DFT results

crystal  space group  system  functional  remark  result  experiment
Fe6CoGe  R-3m  -  r2SCAN+rVV10  -  density ρ 8.29 g/cm3; decomposition energy (negative if stable) 19 meV/atom; cohesion energy 4.92 eV/atom; density of states at the Fermi energy 0.55 per eV per atom  -
Ba2In2O5  Ima2  -  hybrid DFT (HSE06)  -  HSE06 conduction-band complexity factor 1; effective mass m* of electrons along the axis of smallest mass from the HSE06 hybrid functional 0.27 m0; effective mass m* of electrons along the axis of largest mass from the HSE06 hybrid functional 0.31 m0; min[E$_{CB2}$(k) − E$_{CB1}$(k)] for k near the CBM (HSE06) 2.47 eV; assured HSE06 conduction-band complexity factor 1; assured m*$_{DOS}$,e (HSE06) 0.29 m0  -
Ti$_2$InN  P6$_3$/mmc, #194  -  DFT (r2SCAN)  -  elongation ratio of the Wulff shape 1.26; flatness of the crystal's equilibrium form 1; largest {hkl} Wulff area fraction 43 %; weighted surface energy γ̄ (Wulff shape) 1.64 J/m2; energy of formation of a 5 nm nanocrystal -1.020 eV/atom; equilibrium crystal shape (ECS) sphericity Ψ 0.92  -
TaNiSi  Pnma  -  DFT (r2SCAN)  -  volume 13.2 Å3/atom  -
Ti$_2$MnFe$_3$ (10$\bar{1}$0) surface  P6$_3$/mmc, #194  -  DFT (r2SCAN)  -  E$_{vac}$ − E$_F$ 4.03 eV  -
Zr$_2$CoAl$_3$  R$\bar{3}$m, #166  -  DFT (r2SCAN)  -  relative volume expansion due to spin polarization 1.68 %; degree of lattice deformation between the magnetic and nonmagnetic structures 0.48 %  -
Ta$_4$AlC$_3$ MAX phase  -  -  DFT (PBEsol)  -  shear modulus of elasticity 159 GPa; elastic modulus (E) 394 GPa  shear modulus 132 GPa, Young's modulus 324 GPa (β, 413 MAX phase)
La$_3$Cu$_2$ (105) surface  I4/mmm, #139  -  DFT (r2SCAN)  -  E$_{vac}$ − E$_F$ 3.03 eV  -
MgGeAs2  I-42d  -  HSE06 with spin-orbit coupling where it matters, at 300 K  -  HSE06 hole DOS mass 0.32 m0  -
Hf$_2$Rh$_3$Cd (103) surface  P4/mmm, #123  -  DFT (r2SCAN)  -  surface energy per unit area 1.75 J/m2  -
Mg$_2$PdAg  P4/mmm, #123  -  DFT (r2SCAN)  -  shear modulus of elasticity 31 GPa; elastic modulus (E) 84 GPa  -
orthorhombic zirconium(IV) nitride  -  Pb$_{Zr}$ center  the study of a defect (r2SCAN, against HSE06's band edges)  -  defect formation energy at mid-gap under the most favorable growth conditions 4.12 eV  -
Mg8Sn  I4/mmm  (301) surface  DFT (r2SCAN)  -  E$_{vac}$ − E$_F$ 3.81 eV  -
Te$_{17}$Se$_{12}$ (101) surface  P1, #1  -  r2SCAN+rVV10  may be polar  surface energy per unit area 0.27 J/m2  -
BaAg$_6$Sn$_2$  R$\bar{3}$m, #166  -  r2SCAN+rVV10  -  formation energy per atom -0.09 eV/atom  -
Sr$_3$Ir$_2$O$_9$ (01$\bar{1}$2) surface  R$\bar{3}$c, #167  -  learned potential, on a structure that it relaxed and DFT didn't  -  machine-learning force field (MLFF) adsorption energy ΔE$_{ads}$ of O at a geometry relaxed only with the MLFF 3.23 eV; machine-learning force field (MLFF) adsorption energy ΔE$_{ads}$ of Cl at a geometry relaxed only with the MLFF 0.78 eV; adsorption energy of O relative to that of Cl from a machine-learned potential, on a structure relaxed with that potential rather than DFT 2.45 eV  -
Bi$_3$W$_2$SbO$_{12}$  P1, #1  -  r2SCAN+U  -  calculated band gap E$_g$ 2.18 eV  -
ordered In$_{0.5}$Al$_{0.5}$Sb  P$\bar{4}$m2, #115  -  hybrid DFT (HSE06)  -  calculated band gap E$_g$ 1.20 eV  -
CsPrHgSe3  Cmcm  -  r2SCAN+rVV10  -  density ρ 6.04 g/cm3; decomposition energy (negative if stable) -14 meV/atom  density 6.153 g/cm³ (orthorhombic, 153 K, calculated from X-ray cell)
SrMgO2  P3121  (10-11) surface  DFT (r2SCAN)  -  surface energy per unit area 1.24 J/m2  -
ordered Mg$_{0.5}$Zn$_{0.5}$O (11$\bar{2}$0) surface  P3m1, #156  -  DFT (r2SCAN)  -  surface energy per unit area 1.35 J/m2  -
PtGeSb  Pbca, #61  -  hybrid DFT (HSE06)  -  calculated smallest valence-to-conduction band separation at the same k-point 0.46 eV; calculated energy gap including spin-orbit interaction 0.33 eV  -
Rh$_7$WSe$_{36}$Cl$_{24}$  P1, #1  -  r2SCAN+rVV10  the magnetic order is undecided  net magnetic moment μ 0.04 μ_B/atom  -
Zr$_4$BN$_3$ (101) surface  Cmcm, #63  -  DFT (r2SCAN)  -  surface energy per unit area 1.74 J/m2  -
potassium trivanadate (001) surface  P2$_1$/m, #11  -  r2SCAN+rVV10  -  ionisation energy 6.45 eV  -
ordered Hf$_{0.5}$Zr$_{0.5}$  P4/mmm, #123  -  DFT (r2SCAN)  -  density ρ 9.78 g/cm3; decomposition energy (negative if stable) 104 meV/atom; cohesion energy 5.95 eV/atom; density of states at the Fermi energy 1.41 per eV per atom  -
Nb$_{27}$F  I4/mmm, #139  without spin polarization  DFT (r2SCAN)  -  density ρ 8.44 g/cm3; cohesion energy 6.32 eV/atom; density of states at the Fermi energy 1.14 per eV per atom  -
AlTi$_8$Nb$_8$Sb$_7$O$_{48}$  P1, #1  -  r2SCANh  -  formation energy per atom -2.69 eV/atom  -
Sc$_4$GeS$_2$  Cmcm, #63  -  hybrid DFT (HSE06)  -  calculated band gap E$_g$ 0.00 eV  -
ordered Ga$_{1.5}$Al$_{0.5}$O$_3$  P$\bar{1}$, #2  -  hybrid DFT (HSE06)  -  calculated smallest valence-to-conduction band separation at the same k-point 4.66 eV; calculated energy gap including spin-orbit interaction 4.63 eV; density ρ 5.42 g/cm3; decomposition energy (negative if stable) 2 meV/atom  Ga1.5Al0.5O3 (alloy, monoclinic beta, C2/m): band gap 5.15 eV (film, XPS energy loss onset)
Zr$_3$PdC  Cmcm, #63  -  DFT (r2SCAN)  -  volume 17.7 Å3/atom  -
Ba$_3$SeO$_6$  R$\bar{3}$, #148  -  DFT (r2SCAN)  -  volume 15.8 Å3/atom  -